According to PET-MAD-S 1.6 (machine-learned potential), ZrCuSi2 (space group P4/nmm) (-1% biaxial strain in the (001) plane) (remark: without LO-TO splitting) has a top zone-centre optical mode of 372 cm⁻¹.

According to PBE, Sc4YN5 (space group #12) (remark: without LO-TO splitting) has a top zone-centre optical mode of 601 cm⁻¹.

According to PET-OMat-S (machine-learned potential), IrNi2Si6 (space group #71) (remark: without LO-TO splitting) has a top zone-centre optical mode of 385 cm⁻¹.

According to EAM (force field), TiWCu4 (space group #216) (remark: without LO-TO splitting) has a top zone-centre optical mode of 386 cm⁻¹.

At the PBE level, NaYbSe2 (space group #166) (remark: without LO-TO splitting) shows a top zone-centre optical mode of 182 cm⁻¹. Experiment gives it a highest zone-centre phonon of 172.8 cm⁻¹ (single crystal, 3.3 K, Raman).

According to PBEsol, MgHfS3 (space group P4mm) (remark: without LO-TO splitting) has a top zone-centre optical mode of 402 cm⁻¹.

At the rev-vdW-DF2 level, BaAl2Te4 (space group #97) (remark: without LO-TO splitting) shows a top zone-centre optical mode of 345 cm⁻¹.

At the GFN1-xTB (tight binding) level, Pb4SnTe5 (space group #139) (remark: without LO-TO splitting) shows a top zone-centre optical mode of 184 cm⁻¹.

According to rev-vdW-DF2, InSn (space group #67) (at a pressure of 0.5 GPa) (remark: without LO-TO splitting) has a top zone-centre optical mode of 88 cm⁻¹.

At the PBE level, zinc-blende GeC (space group F-43m) (remark: without LO-TO splitting) shows a top zone-centre optical mode of 646 cm⁻¹.

According to PBE, α-Zr (space group P63/mmc) (+2% biaxial strain in the (10-10) plane) (remark: without LO-TO splitting) has a top zone-centre optical mode of 132 cm⁻¹.

According to LDA, GeSi7 (space group Pmm2) (+1.5% shear strain between [100] and [010]) (remark: without LO-TO splitting) has a top zone-centre optical mode of 513 cm⁻¹.

At the MACE-MPA-0 (machine-learned potential) level, Hf3Si3N8 (space group Imm2) (remark: without LO-TO splitting) shows a top zone-centre optical mode of 868 cm⁻¹.

According to PBEsol, CuH (space group P63mc) (remark: without LO-TO splitting) has a top zone-centre optical mode of 1195 cm⁻¹.

According to PET-OMat-S (machine-learned potential), B3AlIn2N6 (space group P31m) (remark: without LO-TO splitting) has a top zone-centre optical mode of 1087 cm⁻¹.

According to PET-OMat-S+D3(BJ) (machine-learned potential), Bi2As2Se3Te3 (space group #8) (remark: without LO-TO splitting) has a top zone-centre optical mode of 229 cm⁻¹.